DFT results

ordered In₀.₅Ga₀.₅ (space group Pmmn) was studied in r²SCAN, where its ΔHf equals 0.1 eV/atom.

Within r²SCAN, LiO₃RbTh (space group Cmcm) is found to have a ΔHf of -2.9 eV/atom.

AgAlCa₂ (space group P2₁/m) was studied in r²SCAN, where its ΔHf equals -0.2 eV/atom.

Within r2SCAN+rVV10, C₁₀H₁₂N₂O₃ (space group P2₁) is found to have a ΔHf of -0.3 eV/atom.

Within r2SCAN+U, Mn2Nb3VO12 (space group Pc) is found to have a ΔHf of -2.7 eV/atom.

GeSe₄Tl₄ (space group C2/c) was studied in r2SCAN+rVV10, where its ΔHf equals -0.5 eV/atom.

InLaNi₂ (space group Pmma) was studied in r²SCAN, where its ΔHf equals -0.4 eV/atom.

Within r²SCAN, Ce₅N₆Sm (space group C2/m) is found to have a ΔHf of -1.7 eV/atom.

Within r2SCAN+rVV10, tin monoxide (space group I4/m) is found to have a ΔHf of -1.3 eV/atom. Experiment gives SnO (P4/nmm) a formation enthalpy of -285.8 kJ/mol (298 K, Barin thermochemical tables).

Within r²SCAN, BLaMn₂Si₂ (space group P4/mmm) is found to have a ΔHf of -0.5 eV/atom.

AgGePd₅ (space group P4/mmm) was studied in r²SCAN, where its ΔHf equals -0.3 eV/atom.

Ir₆RuTi (space group P4/mmm) was studied in r²SCAN, where its ΔHf equals -0.4 eV/atom.

Within r²SCAN, Fe₃V₅ (space group P4/mmm) is found to have a ΔHf of -0.1 eV/atom.

NaTlCe2Te4 (space group P2/m) was studied in r2SCAN+rVV10, where its ΔHf equals -1.4 eV/atom.

Within r2SCAN+U+rVV10, Cl₉Mg₂MnTl₃ (space group P-3m1) is found to have a ΔHf of -1.7 eV/atom.

Within r²SCAN, Am₂O₇Ra₃ (space group I4/mmm) is found to have a ΔHf of -2.9 eV/atom.

IrLaSn₂ (space group Cmcm) was studied in r²SCAN, where its ΔHf equals -0.8 eV/atom.

Within r2SCAN+U+rVV10, Br₈Cu₃Tl₂ (space group C2/m) is found to have a ΔHf of -0.5 eV/atom.

Ge₄InLa₄Rh (space group C2/m) was studied in r²SCAN, where its ΔHf equals -0.9 eV/atom.

Nb₄Ta₂Ti₅ (space group C2/m) was studied in r²SCAN, where its ΔHf equals 0.1 eV/atom.

YZnZr₂ (space group Immm) was studied in r²SCAN, where its ΔHf equals -0.1 eV/atom.

MgO₆PaSb (space group P-31c) was studied in r²SCAN, where its ΔHf equals -2.8 eV/atom.

manganese(III) fluoride (space group P2₁/c) was studied in r2SCAN+U, where its ΔHf equals -2.7 eV/atom. In the lab, MnF3 (C2/c) shows a formation enthalpy of -1071 kJ/mol (298.15 K).

NbRh₂V (space group P4/mmm) was studied in r²SCAN, where its ΔHf equals -0.5 eV/atom.